Computed values

Q: What does DFT (LDA) give for rocksalt lithium chloride (+1% biaxial strain in the (111) plane)?
A: The volume is 15.5 Å³ per atom.
As measured, unstrained LiCl (Fm-3m) has a volume of 17.00 Å³/atom (diffraction).

Q: What does DFT (LDA) give for Ge3C (P3m1)?
A: The volume is 16.9 Å³ per atom.

Task: estimate the MACE-MPA-0 (machine-learned potential) result for InGaN2 (Cm).
Answer: volume 13.8 Å³ per atom

Q: What does DFT-PBEsol give for HfSnO₄ (Pmma)?
A: The volume is 20.3 Å³ per atom.

Task: estimate the PET-OMat-S+D3(BJ) (machine-learned potential) result for SnSiGe2 (Cm) (+1% uniaxial strain along [100]).
Answer: volume 24.9 Å³ per atom

Q: What does PET-OMat-S (machine-learned potential) give for Hf₄Nb (P3̄m1) (at 1.5 GPa)?
A: The volume is 21.5 Å³ per atom.

Q: What does DFT-PBEsol give for ordered InP₀.₅As₀.₅ (Cm) (+0.8% biaxial strain in the (001) plane)?
A: The volume is 27.1 Å³ per atom.

Q: What does MACE-MPA-0 (machine-learned potential) give for B2 AgGd (Pm3̄m)?
A: The volume is 25.0 Å³ per atom.
In the lab, it shows a volume of 24.76 Å³/atom (diffraction).